| Formula | Space group | System | Theory | Result | experiment |
|---|---|---|---|---|---|
| Mn3 O8 Ta2 | I4<sub>1</sub>/a | - | r2SCAN0 | local spin moment on Mn 4.33 Bohr magnetons | - |
| diamond cubic Si | Fd-3m | - | rVV10 | calculated E<sub>g</sub> 0.7 eV | band gap 1.1 eV (crystalline) |
| spinel cadmium indate | - | single point on the r2SCAN geometry | G₀W₀@r2SCAN | calculated minimum direct band gap 2.81 eV | - |
| kotoite-type nickel orthoborate | - | - | B3LYP | high-frequency dielectric constant 3.72 | - |
| B3 K1 O9 Zn4 | P2/c | - | revPBE+D3 | lattice constant a 6.896 Å; unit-cell parameter b 5.025 Å; lattice parameter c 12.542 Å; lattice angle β 92.22 ° | - |
| Al1 In1 P2 | I-42d | - | HSE06+D3 | lattice constant a 5.621 Å; lattice parameter c 11.191 Å | - |
| Au1 I3 Rb1 | C2/m | - | AM05 | lattice constant a 13.519 Å; unit-cell parameter b 8.008 Å; lattice parameter c 8.760 Å; lattice angle β 116.31 ° | a = 13.447, b = 7.873, c = 8.767 Å (single crystal, 200 K, single-crystal X-ray diffraction, on the paper's own axes) |
| hauerite (manganese disulfide) | - | - | rev-vdW-DF2 | formation enthalpy -0.6 eV per atom | formation enthalpy -53.5 kcal/mol, or -0.773 eV/atom (298 K) |
| Ba5 Nb4 O15 | P-3m1 | single point on the r2SCAN geometry | LC-ωPBE | calculated E<sub>g</sub> 9.5 eV | band gap 3.85 eV (layered perovskite) |
| SrGa2O4 | P21/c | - | HSE06+D3 | total (electronic + ionic) dielectric constant 10 | static permittivity 9.2 (ceramic, microwave frequency, sintered at 1275 C) |
| rock-salt barium selenide | - | - | B3LYP | calculated minimum direct band gap 3.61 eV | smallest direct gap 3.66 eV (NaCl structure, 2 K, at X) |
| barium hydride | Pnma | - | r2SCAN+D4 | formation enthalpy -0.7 eV per atom | formation enthalpy -178.7 kJ/mol (298 K, standard enthalpy quoted from the National Bureau of Standards tables) |